Simulation summary

MgZn2Te3 (space group C2221), on the lattice of CdZn2Te3 by HSE06 -> calculated Eg^dir 2.410 eV
ZnPSeS₂ (space group #12) by optB88-vdW -> calculated Eg^dir 1.871 eV
PbHg3ZnS5 (space group R3m), on the lattice of CdHg3ZnS5 by HSE12s+SOC -> calculated Eg^dir 1.140 eV
Cs₄Pt₂S₂TeSe (space group #8) by TASK -> calculated Eg^dir 1.931 eV
SrMgC₂O₆ (space group #148), +2% biaxial strain in the (0001) plane by HISS+SOC -> calculated Eg^dir 8.252 eV
HfGe2TiO8 (space group Cmm2) by HSE06 -> calculated Eg^dir 3.581 eV
half-Heusler ZrPdSn, +2% biaxial strain in the (111) plane, other dimensions held by evGW@r²SCAN -> calculated Eg^dir 1.641 eV
AcSBr (space group P4/nmm), +2.4% uniaxial strain along [001], other dimensions held by HSE06 -> calculated Eg^dir 4.462 eV, strain-induced change in total energy 4.708 meV/atom, applied uniaxial stress (σ > 0 for tension) 1.954 GPa
cubic Li₃Sb by HSE06 -> calculated Eg^dir 3.096 eV; vs observed: Li3Sb (Fm-3m): smallest direct gap 3.1 eV (film, optical)
Cd3Hg2S4Te (space group Imm2), +1.5% biaxial strain in the (100) plane by HSE06 -> calculated Eg^dir 0.559 eV
CsCaP (space group P4/nmm), at 8 GPa by PBE0 -> calculated Eg^dir 3.467 eV
Ba₃Lu₄O₉ (space group #155), +1% biaxial strain in the (0001) plane by r²SCAN+D3(BJ) -> calculated Eg^dir 3.554 eV; vs observed: unstrained Ba3Lu4O9 (R3): band gap 5.64 eV (powder, diffuse reflectance)